WC-type NbN was studied in DFT-PBE, where its bulk modulus equals 314 GPa. In experiments on NbN (hexagonal epsilon, P63/mmc), the bulk modulus is 373 GPa (ceramic, 300 K, ultrasonic measurements).
orthorhombic Ba$_{2}$LuInSe$_{5}$ (Cmc2$_{1}$) was studied in r2SCAN+rVV10, where its bulk modulus equals 41 GPa.
Within DFT-PBE, hexagonal CrB$_{2}$ (P6$_{3}$/mmc) is found to have a bulk modulus of 284 GPa. Measurements on CrB2 (P6/mmm) find a bulk modulus of 230 GPa (powder, high-pressure X-ray diffraction).
hexagonal CeIr$_{3}$B$_{2}$ (P6/mmm) was studied in DFT-PBE, where its bulk modulus equals 244 GPa.
tetragonal Sr$_{2}$Ru$_{3}$RhSi$_{4}$ (P$\bar{4}$m2) was studied in DFT-r2SCAN, where its bulk modulus equals 85 GPa.
hexagonal Tl$_{3}$BO$_{3}$ (P6$_{3}$/m) was studied in r2SCAN+rVV10, where its bulk modulus equals 30 GPa.
orthorhombic NaOH (Pbcm) was studied in r2SCAN+rVV10, where its bulk modulus equals 47 GPa.
tetragonal GdIrPt (P4$_{1}$22) was studied in DFT-r2SCAN, where its bulk modulus equals 189 GPa.